{"compound": "CdCl2", "system": "sheet, two layers, turned 180°, Cl over Cd", "method": "PET-OMAD-S+D3(BJ) (machine-learned potential)", "interlayer binding energy of the bilayer [J/m²]": 0.262}
{"compound": "Cs4PdPtC4", "space_group": "P-3m1, No. 164", "system": "1 + 1 superlattice", "method": "LDA", "remark": "doubtful: it includes the strain energy of another functional's geometry", "formation energy per atom [eV atom⁻¹]": 0.02}
{"compound": "Mo2S2TeSe", "space_group": "R3m, No. 160", "system": "1 + 1 superlattice", "method": "PET-OMat-S+D3(BJ) (machine-learned potential)", "formation energy per atom [eV atom⁻¹]": -0.71}
{"compound": "LiMg", "space_group": "P-6m2, No. 187", "system": "3 + 3 superlattice", "method": "MEAM (force field)", "mean atomic volume [Å³/atom]": 22.2}
{"compound": "SbBiSeTe2", "system": "sheet, two layers, turned 180°, Te over Se", "method": "r2SCAN+rVV10", "remark": "doubtful", "EA [eV]": 4.40}
{"compound": "InTe", "system": "sheet, two layers, parallel, Te over Te", "method": "RPBE+D3(BJ)", "EA [eV]": 3.84}
{"compound": "SiGeS4", "space_group": "Pccm, No. 49", "system": "1 + 1 superlattice", "method": "r2SCAN+D3(BJ)", "hole eff. mass (directional harmonic avg.) [m_0]": 1.760}
{"compound": "YAgMg", "space_group": "P63/mmc, No. 194", "method": "r2SCAN", "formation energy per atom [eV atom⁻¹]": -0.21}
{"compound": "TaVNb2N4", "space_group": "Pmm2, No. 25", "system": "1 + 1 superlattice", "method": "PET-OMat-S (machine-learned potential)", "G_VRH [GPa]": 212.9, "Hill-averaged Young's modulus [GPa]": 523.9}
{"compound": "In2GaAlSb2As2", "space_group": "P-4m2", "system": "4 + 4 superlattice", "method": "PBE", "calculated band gap [eV]": 0.00}
{"compound": "Sc2In", "space_group": "P63/mmc, No. 194", "method": "LAK", "remark": "doubtful", "near-Fermi-level density of states (DOS, window half-width ≈ 0.4 eV) [states/eV per atom]": 1.001}
{"compound": "HfZrGeSiS2", "space_group": "P-4m2", "system": "2 + 2 superlattice", "method": "PET-OMat-S (machine-learned potential)", "elastic stiffness c44 [GPa]": 78.44}
{"compound": "Ge2STe", "space_group": "Cm, No. 8", "method": "PBEsol", "average bond length from Te to its 6 closest atoms [angstrom]": 2.936}
{"compound": "alpha-Ti", "space_group": "P63/mmc, No. 194", "experimental value": "volume 17.66 Å³/atom (diffraction)", "method": "PET-OMAD-S (machine-learned potential)", "mean atomic volume [Å³/atom]": 16.7}
{"compound": "Mo6IrPt", "space_group": "Pm-3, No. 200", "system": "1 + 1 superlattice", "method": "PBE", "density [g/cm³]": 12.78, "average nearest-neighbour interatomic distance [angstrom]": 2.565, "a-axis lattice constant [angstrom]": 5.001, "average bond length from Pt to its 12 closest atoms [angstrom]": 2.799, "average bond length from Ir to its 12 closest atoms [angstrom]": 2.793}
{"compound": "W2S3Te", "space_group": "P3m1, No. 156", "method": "r2SCAN", "remark": "doubtful: it includes the strain energy of another functional's geometry", "formation energy per atom [eV atom⁻¹]": -0.64}
{"compound": "HfTiGe2", "space_group": "Amm2, No. 38", "method": "r2SCAN+rVV10", "remark": "doubtful", "mean atomic volume [Å³/atom]": 17.2}
{"compound": "Zr2Ta2Si3Ge", "space_group": "Pm, No. 6", "method": "PBE", "mean atomic volume [Å³/atom]": 17.3}
{"compound": "InGaS2", "system": "sheet, two layers, parallel, S over a hollow", "method": "PBE+D3(BJ)", "a-axis lattice constant [angstrom]": 3.727, "average nearest-neighbour interatomic distance [angstrom]": 2.447, "thickness d from the bottommost to the topmost atom [angstrom]": 12.87, "interlayer separation d (center to center) [angstrom]": 7.920}
{"compound": "SrZnF4", "space_group": "P4/mmm, No. 123", "method": "PBEsol", "max. Γ phonon freq. (computed cell) [1/cm]": 420.1}
{"compound": "Ga2SbAs", "space_group": "Pmm2, No. 25", "system": "3 + 3 superlattice", "method": "PBEsol", "mean atomic volume [Å³/atom]": 25.5}
{"compound": "NbWGe2Si2", "space_group": "Cmmm", "method": "PBEsol", "near-Fermi-level density of states (DOS, window half-width ≈ 0.4 eV) [states/eV per atom]": 0.288}
{"compound": "Ni4GeSi3", "space_group": "Pm, No. 6", "method": "r2SCAN", "near-Fermi-level density of states (DOS, window half-width ≈ 0.4 eV) [states/eV per atom]": 0.263}
{"compound": "ZrHfGe2", "space_group": "Pmmm, No. 47", "method": "MS2", "remark": "doubtful: it includes the strain energy of another functional's geometry", "formation energy per atom [eV atom⁻¹]": -0.61}
{"compound": "CsCl-type CrFe", "system": "1 + 1 superlattice", "method": "PBEsol", "density [g/cm³]": 8.277, "average nearest-neighbour interatomic distance [angstrom]": 2.413, "a-axis lattice constant [angstrom]": 2.787, "average bond length from Cr to its 8 closest atoms [angstrom]": 2.413, "average bond length from Fe to its 8 closest atoms [angstrom]": 2.413}
{"compound": "SrMgZnN2", "space_group": "P2/c", "system": "2 + 2 superlattice", "method": "PBE", "hole eff. mass (directional harmonic avg.) [m_0]": 0.370}
{"compound": "orthorhombic SiS2", "space_group": "Ibam, No. 72", "experimental value": "volume 24.65 Å³/atom (diffraction)", "method": "PET-OMat-S+D3(BJ) (machine-learned potential)", "mean atomic volume [Å³/atom]": 23.8}
{"compound": "PdFe2", "space_group": "I4/mmm, No. 139", "method": "PBE", "magnetic moment [μB/atom]": 1.94}
{"compound": "SnSeTe", "system": "sheet", "method": "PBE+D3(BJ)", "remark": "doubtful", "vacuum work function [eV]": 5.29}
{"compound": "CoPdNi", "space_group": "P3m1, No. 156", "method": "PW91", "near-Fermi-level density of states (DOS, window half-width ≈ 0.4 eV) [states/eV per atom]": 1.169, "spin polarisation in the vicinity of the Fermi level [%]": -68.66, "largest on-site spin moment [Bohr magnetons]": 1.817}
{"compound": "HfZrV4", "space_group": "F-43m", "system": "1 + 1 superlattice", "method": "PBEsol", "formation energy per atom [eV atom⁻¹]": 0.03}
{"compound": "MgZnSi2O6", "space_group": "Cm, No. 8", "system": "1 + 1 superlattice", "method": "HSE06@PBE", "calculated band gap [eV]": 4.95}